First-principles data

According to HISS, Ba3 Ca1 (P-6m2) (remark: without LO-TO splitting) has a highest optical phonon frequency at Γ of 106 1/cm.
According to BEEF-vdW, AgInS2 (P-4m2) (remark: without LO-TO splitting) has a highest optical phonon frequency at Γ of 269 1/cm.
According to HSE06, Hf2 Rh1 Zn1 (Fm-3m) (remark: without LO-TO splitting) has a highest optical phonon frequency at Γ of 171 1/cm.
At the HISS level, Al2 Hf1 Mn3 (P4/mmm) (remark: without LO-TO splitting) shows a highest optical phonon frequency at Γ of 276 1/cm.
According to LDA, Sb2 Se2 Te1 (R-3m) (+4.5% [11-20]/[0001] shear strain) (remark: without LO-TO splitting) has a highest optical phonon frequency at Γ of 192 1/cm.
At the r2SCAN level, Ni5 Zr1 (Cmmm) (ε = +1.6% along [010], all other strain components zero) (remark: without LO-TO splitting) shows a highest optical phonon frequency at Γ of 253 1/cm.
According to PET-OMAD-S (machine-learned potential), Au3 Ba2 Ga1 (Pmm2) (remark: without LO-TO splitting) has a highest optical phonon frequency at Γ of 177 1/cm.
At the r2SCAN level, tetragonal BaMoO4 (ε_biax = +1.5% in the (001) plane, all other strains zero) (remark: without LO-TO splitting) shows a highest optical phonon frequency at Γ of 900 1/cm. In the lab, unstrained BaMoO4 (I41/a) shows a highest zone-centre phonon of 892 cm⁻¹ (spontaneous Raman).
According to r2SCAN, CaZnOS (P63mc) (+0.75% uniaxial strain along [11-20]) (remark: without LO-TO splitting) has a highest optical phonon frequency at Γ of 619 1/cm.
According to SevenNet-0 (machine-learned potential), K2 O4 Rb1 Re1 (I-4) (+1.6% equibiaxial strain in (001)) (remark: without LO-TO splitting) has a highest optical phonon frequency at Γ of 748 1/cm.
According to r2SCAN, Sn2CN4 (Aea2) (-1.2% uniaxial strain along [001]) (remark: without LO-TO splitting) has a highest optical phonon frequency at Γ of 2181 1/cm.
At the r2SCAN level, Al1 P1 Si1 (P3m1) (-4.5% equibiaxial strain in (0001)) (remark: without LO-TO splitting) shows a highest optical phonon frequency at Γ of 544 1/cm.